Computed values

According to DFT (PBEsol), Lu6Al2CO (P4/mmm, no. 123) (2 + 2 superlattice) has a volume of 19.7 Å³/atom. At the DFT (PBEsol) level, Ta2NiRh (Pmm2) (1 + 1 superlattice) shows a ΔE_f of -0.29 eV per atom. At the SG4 level, MgCdTe2 (P-3m1) (1 + 1 superlattice) shows a volume of 26.4 Å³/atom. At the rSCAN level, SnSb (Pmma) (1 + 1 superlattice) shows a DOS near E_F (about ±0.4 eV) of 0.444 states/eV per atom. At the revTPSS level, NbRu2Ti (P4/mmm, no. 123) shows a volume of 15.0 Å³/atom. At the DFT (r2SCAN) level, YInN (P3m1, no. 156) (2 + 2 superlattice) shows a DOS near E_F (about ±0.4 eV) of 0.396 states/eV per atom. At the hybrid DFT (HSE06) level, Re2S2TeSe (P-4m2) (2 + 2 superlattice) (remark: doubtful: it includes the strain energy of another functional's geometry) shows a ΔE_f of -0.50 eV per atom. Experiment gives TiO2 (P42/mnm) a volume of 10.39 Å³/atom (diffraction). According to DFT (r2SCAN), TiO2 (I4_1/amd, no. 141) has a volume of 24.3 Å³/atom. At the PET-OMat-S (machine-learned potential) level, Mn2FeIr2CoAl2 (P-4m2, no. 115) shows a bulk modulus B_0 of 197 GPa. According to SCAN, Al6BiSbTe4 (P4/mmm, no. 123) (1 + 1 superlattice) (remark: doubtful: it includes the strain energy of another functional's geometry) has a ΔE_f of -0.12 eV per atom. At the DFT (PBEsol) level, MgAl2Se4 (I-4) shows a c33 of 49.62 GPa, a c44 of 29.64 GPa, a ν (Hill average) of 0.276, a longitudinal wave velocity of the polycrystalline aggregate of 4.036 km s⁻¹, a S-wave velocity of the polycrystalline material of 2.244 km s⁻¹ and an elastic Debye temperature θ_D of 254.5 K. According to DFT (LDA), CaPt2BiSb (P2_1/m, no. 11) (remark: doubtful: it includes the strain energy of another functional's geometry) has a ΔE_f of -0.55 eV per atom. Experiment gives AlAs (F-43m) a volume of 22.67 Å³/atom (diffraction). At the OFR2 level, NiAs-type AlAs (P63/mmc) shows a volume of 18.0 Å³/atom. According to DFT (LDA), TiSe2 (R-3m) has a DOS near E_F (about ±0.4 eV) of 0.384 states/eV per atom. According to MACE-MPA-0 (machine-learned potential), Pb3SnSe2Te2 (Cm, no. 8) has a volume of 32.3 Å³/atom. At the r2SCAN+D3(BJ) level, YTaS4 (P2/m, no. 10) shows a ΔE_f of -1.64 eV per atom. At the DFT (r2SCAN) level, Zr2CN (P4/mmm, no. 123) (1 + 1 superlattice) shows a bulk modulus B_0 of 248 GPa. At the MGGAC level, ZrSnSi2O8 (I-4, no. 82) (1 + 1 superlattice) shows a median optical transition energy E_med of 10.93 eV. According to DFT (PBEsol), Mo3MnIn2C2 (P3m1) has a DOS near E_F (about ±0.4 eV) of 0.620 states/eV per atom, a spin polarisation near the Fermi level of -18.93 % and a maximum spin magnetic moment on a single atom of 1.784 μB. At the DFT (r2SCAN) level, AlGaSSe2 (Pmm2, no. 25) (2 + 2 superlattice) (remark: doubtful) shows a CBM effective mass of 0.57 m_e. At the DFT (r2SCAN) level, Pt2Co3Cu3 (R-3m, no. 166) (2 + 2 superlattice) shows a DOS near E_F (about ±0.4 eV) of 0.639 states/eV per atom, a spin polarisation near the Fermi level of -55.54 % and a maximum spin magnetic moment on a single atom of 2.014 μB. According to DFT (PBEsol), Ti2Al3Pt3 (R-3m, no. 166) (2 + 2 superlattice) has a ΔE_f of -0.72 eV per atom. At the DFT (PBEsol) level, NiTi (P21/m) shows a DOS near E_F (about ±0.4 eV) of 0.929 states/eV per atom. At the WC level, Sc3Cu2 (P-3m1) shows a theoretical bandgap energy of 0.00 eV.